Task: estimate the r2SCAN result for LaCuO₃ in Pbcm.
Answer: one-dimensional r.m.s. amplitude of vibration of lanthanum atoms at 298 K 0.068 Å, one-dimensional r.m.s. amplitude of vibration of copper atoms at 298 K 0.068 Å and one-dimensional r.m.s. amplitude of vibration of oxygen atoms at 298 K 0.084 Å

Task: estimate the r2SCAN+rVV10 result for Ag₃NbSe₄ in P4̄3m.
Answer: average phonon frequency of the Ag atoms 92 cm-1, average phonon frequency of the Nb atoms 213 cm-1 and average phonon frequency of the Se atoms 156 cm-1

Q: What does r2SCAN+U and HSE06 give for CuFeTeO₆ in P4₂nm (remark: signs depend on the cell's orientation)?
A: The e15 is -0.22 C/m², the e31 is 0.01 C/m² and the e33 is 0.13 C/m².

Q: What does r2SCAN give for AuP in Imma (at 600 K)?
A: The phonon thermal conductivity is 5.9 W/mK, the lattice thermal conductivity κ_pure of isotopically pure material is 5.9 W/mK, the lattice thermal conductivity of a polycrystal with 100 nm grains is 4.0 W/mK, the lattice component of thermal diffusivity is 3.4 mm²/s, the isochoric volumetric heat capacity is 1.75 MJ/(m³ K) and the heat-capacity-weighted anharmonic phonon linewidth as a percentage of frequency is 3.9.

Task: estimate the r2SCAN result for LaRhAs in I4₁md.
Answer: V/N 22.0 Å³ per atom
Experiment gives it a volume of 21.84 Å³/atom (diffraction).

Task: estimate the r2SCAN + SOC result for Cu2MgSe2 in R-3m (remark: The undoped crystal's own electrons and holes change the coefficient by 10 μV/K or more up to 10¹⁸ per cm³ at 600 K and up to 10¹⁹ at 900 K, and the second set's often at heavier doping and lower temperature too. Those values, of which some even have their sign reversed, hang on the gap, and on giving electrons and holes the same relaxation time. r2SCAN usually makes a gap too narrow. HSE06 gives these bands a gap of 1.27 eV).
Answer: intrinsic S_aa(600 K) -459 μV/K, intrinsic S_aa(900 K) -292 μV/K, Seebeck coefficient S_c of the undoped material at 600 K -382 μV/K and Seebeck coefficient S_c of the undoped material at 900 K -236 μV/K

Task: estimate the HSE06 result for Ba₂LaInO₅ in Cmc2₁.
Answer: high-frequency dielectric constant 3.92, optical index n 1.98, double refraction 0.080, below-bandgap Fresnel reflectance 0.108 and electronic polarisability 18.6 Å³ per formula unit

Q: What does r2SCAN + SOC give for free carriers (electrons) in Y₃InC in Pm3̄m (remark: The undoped crystal's own electrons and holes change the coefficient by 10 μV/K or more up to 10²⁰ per cm³ at 300 K, up to 10²⁰ at 600 K and up to 10²¹ at 900 K, and the second set's often at heavier doping and lower temperature too. Those values hang on the overlap, and on giving electrons and holes the same relaxation time. r2SCAN can close a real gap. HSE06 gives these bands no gap)?
A: The Seebeck coefficient at 300 K and a carrier concentration of 1e+18 cm⁻³ is -41 μV/K, the Seebeck coefficient at 300 K and a carrier concentration of 1e+19 cm⁻³ is -44 μV/K, the Seebeck coefficient at 300 K and a carrier concentration of 1e+20 cm⁻³ is -56 μV/K and the Seebeck coefficient at 300 K and a carrier concentration of 1e+21 cm⁻³ is -36 μV/K.